First-principles data

CoNiCu (Imm2), (110) surface, 10.1 Å film | optB88-vdW | density of states within about 0.2 eV of the Fermi energy 1.179 states/eV per atom | electron spin polarization in an energy window around EF -74.94 % | maximum site-projected spin moment 1.705 Bohr magnetons
TaSTe (R3m) | rVV10 | volume 24.0 Å^3/atom
delafossite PdCoO2, (11-20) slab, film thickness 5.6 Å | DFT-PBEsol | average distance from each atom to its closest neighbor 1.869 angstrom | slab thickness d between the centres of the outermost atoms 4.184 angstrom | minimum distance between any two atoms 1.822 angstrom
RhCo2 (P-3m1), (10-10) slab, film thickness 9.0 Å | DFT-PBEsol (remark: doubtful: it includes the strain energy of another functional's geometry) | surface energy per unit area 2.90 J/m²
MgB2TiO6 (R-3) | DFT-PBEsol | εs 15.4
H4CoO2Cl2 (C2/m) | DFT (r2SCAN) | lattice parameter a 7.403 angstrom | unit-cell edge length b 8.380 angstrom | c-axis lattice parameter 3.522 angstrom | angle between the a and c axes of the conventional cell 99.10 degrees [experimental value: a = 7.28, b = 8.552, c = 3.573 Å (298 K, X-ray powder diffraction, on the paper's own axes)]
GaSb (I-4m2), (100) slab, film thickness 11.1 Å | DFT-PBE | work function φ 4.41 eV [experimental value: GaSb (F-43m): work function = 4 eV (single crystal, (100) face, p-type)]
Na4SeS5 (Cm) | DFT (r2SCAN) | mean nearest-neighbor distance dNN(S) 2.150 angstrom | mean nearest-neighbor distance dNN(Se) 2.242 angstrom
Li4CaN2 (I41/amd), (110) slab, film thickness 6.6 Å | PBE+D3 (remark: doubtful: it includes the strain energy of another functional's geometry) | surface energy per unit area 1.94 J/m²
CuAl3 (C2/m), point defect Sn_Al (next to 8 Al and 4 Cu), site fraction 1/27 | DFT-PBE | density of states within about 0.4 eV of the Fermi energy 0.342 states/eV per atom
Ta3Nb2Si3C2 (Imm2) | optB88-vdW (remark: doubtful: the cell and its end members may not have kept one structure) | excess enthalpy over a mechanical mixture of Immm Ta3Nb2C5 and Immm Ta3Nb2Si5 175.5 meV/atom
B3 AlSb, (110) slab, film thickness 15.4 Å | rSCAN | calculated bandgap 0.81 eV [experimental value: bulk AlSb (sphalerite, F-43m): band gap = 1.6 eV (298 K)]
HfTiZrSe4Te2 (Cm) | DFT (LDA) | calculated bandgap 0.00 eV
Mg2OsH6 (Fm-3m), point defect Sc_Mg, site fraction 1/16 | PBEsol0 (remark: doubtful) | total spin moment ms of the cell 0.250 Bohr magnetons | maximum site-projected spin moment 0.077 Bohr magnetons
VN (P63/mmc), (10-10) slab, film thickness 4.8 Å | RPBE | density of states within about 0.2 eV of the Fermi energy 0.941 states/eV per atom
MoWSSe3 (P3m1), neutral point defect S_W, 24-atom host supercell | DFT (LDA) (remark: doubtful: the moment doesn't fit the electron count, so bands are partly filled on this k-mesh) | total spin moment ms of the cell 0.725 Bohr magnetons | maximum site-projected spin moment 0.068 Bohr magnetons
SiGe (P21), point defect B_Si (site 7 of 8), site fraction 1/16 | DFT (r2SCAN) | lattice parameter a 11.01 angstrom | unit-cell edge length b 5.496 angstrom | c-axis lattice parameter 11.01 angstrom | mean distance between the dopant and its 4 nearest neighbours 2.115 angstrom | relative variation of the volume per atom -2.636 %
CuZnSe2 (R3m) | DFT (r2SCAN) | density of states within about 0.4 eV of the Fermi energy 0.484 states/eV per atom
ZnCd3O4 (Pm-3m) | DFT-PBEsol | volume 12.2 Å^3/atom
CuAl2-type CrSb2 (I4/mcm) | DFT-PBE | density of states within about 0.4 eV of the Fermi energy 0.690 states/eV per atom | electron spin polarization in an energy window around EF 22.69 % | maximum site-projected spin moment 2.233 Bohr magnetons [experimental value: CrSb2 (phase not stated): ordered moment = 1.94 μB (for Cr, 4 K, neutron diffraction)]
theta-Al2O3, (100) slab, film thickness 5.8 Å | DFT (LDA) | electron affinity (EA) 3.27 eV [experimental value: Al2O3 (phase not stated): electron affinity = 1.92 eV]
Ga8P3As3Sb2 (Pm), neutral Ga vacancy (site 6 of 8), 32-atom cell, from the pure elements | DFT-PBEsol (remark: doubtful) | formation energy E_f 2.22 eV
TiFeB2 (Pmn21) | DFT (r2SCAN) (remark: not the ground state) | magnetic moment per atom 0.47 Bohr magnetons per atom
SrAl2Si2 (P-3m1), neutral Sr interstitial, 45-atom cell | PBE+D4 | density of states within about 0.4 eV of the Fermi energy 0.157 states/eV per atom
Fe2CoNi2 (Imm2) | DFT-PBE | magnetic moment per atom 1.63 Bohr magnetons per atom
HfTi2N3 (P2/m), O substituting for N (site 4 of 4), 1 in 12 | SevenNet-l3i5 (machine-learned potential) | ΔE_sub -1.26 eV
CsRbNi2Cl6 (P-6m2) | MACE-MPA-0+D3(BJ) (machine-learned potential) | volume 25.9 Å^3/atom
K2TaNbO6 (Fm-3m) | DFT-PBE | calculated largest energy gap near the Fermi level 1.720 eV | calculated highest occupied to lowest unoccupied eigenvalue gap 1.720 eV [experimental value: KTa0.5Nb0.5O3 (alloy): band gap = 3.6 eV]
SnSi4C2Ge3 (Cm), (010) slab, film thickness 3.6 Å | DFT (r2SCAN) | calculated bandgap 1.04 eV
low cristobalite (SiO2), (001) slab, film thickness 7.0 Å | DFT-PBEsol | electron affinity (EA) 4.51 eV [experimental value: SiO2 (amorphous): electron affinity = 0.9 eV (298 K)]
MnFeSSe (Pmm2), sheet, 1 layer | vdW-DF-cx (remark: doubtful) | magnetic moment per atom 0.38 Bohr magnetons per atom
C (C2/m), neutral C vacancy (site 2 of 2), 36-atom cell, from the pure elements | PET-OMat-S (machine-learned potential) (remark: doubtful: it includes the strain energy of another functional's geometry) | formation energy E_f 7.41 eV